A sheet of Sn2TeSe was studied in LDA, where its EA equals 3.74 eV. PbZnS<sub>2</sub>(010) surface (Cm, No. 8) (3.7 Å thick) was studied in PBEsol, where its EA equals 3.02 eV. Within PBE, the Bi<sub>Sn</sub> defect (next to 6 S) in ordered SnS<sub>1.75</sub>Te<sub>0.25</sub> (R3m, No. 160) (substituted fraction x = 1/8) (remark: doubtful: it includes the strain energy of another functional's geometry) is found to have an energy of substitution of 1.09 eV. Within PBE, ordered Ta<sub>0.5</sub>Nb<sub>0.5</sub>As<sub>0.5</sub>P<sub>0.5</sub>(100) surface (Imm2, No. 44) (5.1 Å thick) is found to have a N(E) within ~0.2 eV of E<sub>F</sub> of 0.818 states/eV per atom. The In<sub>Pb</sub> defect in matlockite (PbFCl) (25% In doping, -1.5% biaxial strain in the (001) plane) was studied in optB86b-vdW, where its calculated largest gap near E<sub>F</sub> equals 1.297 eV and its calculated gap between the highest occupied and lowest unoccupied levels equals 0.000 eV. In the lab, undoped PbFCl (P4/nmm) shows a band gap of 5.2 eV (single crystal, reflection spectroscopy). The Vac<sub>Te</sub><sup>×</sup> defect in NaCl-type InTe (In-rich limit, 32-atom supercell) was studied in PBEsol, where its ΔE<sub>f</sub> equals 0.92 eV. Within PET-OMat-S (machine-learned potential), the S<sub>As</sub> defect in B<sub>3</sub>P<sub>2</sub>As (Imm2, No. 44) (substituted fraction x = 1/5) is found to have an energy of substitution of 0.47 eV. Within WC, ordered Mg<sub>0.5</sub>Zn<sub>0.5</sub>Te(11-20) surface (P3m1, No. 156) (6.6 Å thick) (remark: doubtful: it includes the strain energy of another functional's geometry) is found to have a surface energy γ of 0.36 J/m².